Computed values

When NaO8Ta3 (space group Pmmn) (-1.2% [010] uniaxial strain) is calculated with SCAN, the theoretical Eg is 3.6 eV.
We ran GGA-PBE on LuO4Sb (space group P2_12_12) and found that its theoretical Eg is 1.5 eV.
We ran GGA-PBEsol on Ni2Sc2SeSn (space group R3m) and found that its theoretical Eg is 0.0 eV.
We ran GFN1-xTB (tight binding) on ordered W0.75Mo0.25S2 (space group P-6m2) (at 8 GPa) and found that its theoretical Eg is 1.1 eV. Experiment gives W0.75Mo0.25S2 (alloy, P63/mmc) an optical gap of 1.9 eV (1 layer, reflectance contrast at room temperature).
When rubidium hexabromotellurate (Rb2TeBr6) (space group Fm-3m) (lattice parameters set to Rb2TeCl6 values) is calculated with GGA-PBE, the theoretical Eg is 1.7 eV. In experiments on unstrained Rb2TeBr6 (Fm-3m), the optical gap is 2.19 eV (optical).
When CHf6N5 (space group C2/m) (+1.6% [100] uniaxial strain) is calculated with r²SCAN, the theoretical Eg is 0.0 eV.
When Ag2Ca3 (space group P4/mbm) is calculated with GGA-PBE, the theoretical Eg is 0.0 eV.
We ran HSE06@PBE on MgZnO2 (space group R-3m) (-1.5% biaxial strain in the (0001) plane) and found that its theoretical Eg is 4.6 eV. When Mg0.5Zn0.5O (alloy) is measured, the band gap is 4.5 eV (film, metastable solid solution).
We ran HSE06@PBE on ordered Mg0.5Cd0.5Te (space group R3m) and found that its theoretical Eg is 2.1 eV.
We ran rev-vdW-DF2 on AsO7SbSi (space group P6_3) (at 20 GPa) and found that its theoretical Eg is 2.3 eV.
We ran GGA-PBEsol on Au2In6Sn (space group P-3m1) (-1.2% isotropic strain within the (0001) plane) and found that its theoretical Eg is 0.0 eV.
When MnNi2O3 (space group P-3m1) is calculated with GGA-PBE, the theoretical Eg is 0.0 eV.
We ran GW (G0W0 from PBE) on YSc2InN4 (space group I-4m2) (+1.5% biaxial strain in the (001) plane) and found that its theoretical Eg is 1.6 eV.
We ran r²SCAN on ordered Sn0.5Ge0.5 (space group I-4m2) (at 6 GPa) and found that its theoretical Eg is 0.0 eV.
When AlInO3 (space group R-3c) is calculated with GW (G0W0 from PBE), the theoretical Eg is 3.7 eV.
When CoRuSi6Ti (space group I4mm) is calculated with AM05, the theoretical Eg is 0.0 eV.
We ran rVV10 on AlAs4GaIn2 (space group I-4) and found that its theoretical Eg is 0.3 eV.
We ran optB88-vdW on MnFeSe2 (space group P-3m1) (-1.6% uniaxial strain along [0001]) and found that its theoretical Eg is 0.0 eV.
We ran GGA-PBEsol on CuSbF4 (space group Cmmm) (at 6 GPa) and found that its theoretical Eg is 0.0 eV.
We ran rev-vdW-DF2 on ReS2Te2V (space group P-6m2) (+0.75% isotropic strain within the (0001) plane) and found that its theoretical Eg is 0.0 eV.
When AgAlMnPt (space group F-43m) is calculated with GGA-PBE, the theoretical Eg is 0.0 eV.
We ran PBE0 on titanite-type MnO5Si2 (spin-polarized, FM) and found that its theoretical Eg is 5.6 eV.
When Al2BGaN4 (space group Pmm2) is calculated with r²SCAN, the theoretical Eg is 2.4 eV.
We ran GGA-PBE on C5Nb3W3 (space group Cm) (-1.6% isotropic strain within the (001) plane) and found that its theoretical Eg is 0.0 eV.